Computed values

r²SCAN gives CuBe4Zn3P5 (copper beryllium zinc phosphide) (space group No. 44) a bulk modulus of 90 GPa.
PBEsol predicts that CoPd2Te2 (cobalt palladium telluride) (space group No. 5) has a bulk modulus of 103 GPa.
r²SCAN gives CdIn2S4 (space group Fd-3m) a bulk modulus of 74 GPa. Measurements on CdIn2S4 (Fd-3m) find a bulk modulus of 78 GPa (powder, high-pressure X-ray diffraction).
r²SCAN+U gives Mg4VO5 (magnesium vanadium oxide) (space group No. 12) a bulk modulus of 170 GPa.
LDA gives CdGa6GeAs8 (space group No. 216) a bulk modulus of 69 GPa.
r²SCAN gives FeGa2N3 (space group Cmc21) a bulk modulus of 190 GPa.
r²SCAN+rVV10 predicts that Cs2SbH (space group No. 107) has a bulk modulus of 10 GPa.
r²SCAN gives Sr4MgPdSi2 (strontium magnesium palladium silicide) (space group No. 140) a bulk modulus of 42 GPa.
r²SCAN gives NaAgSn2F10·2H2O (space group No. 12) a bulk modulus of 21 GPa.
r²SCAN+rVV10 gives Rb7Li5Cd3Mn2Fe2S14 (space group No. 8) a bulk modulus of 32 GPa.
r²SCAN predicts that LiBe2AlO4 (lithium beryllium aluminum oxide) (space group No. 82) has a bulk modulus of 173 GPa.
r²SCAN gives NiTi2S4 (nickel titanium sulfide) (space group No. 12) a bulk modulus of 79 GPa.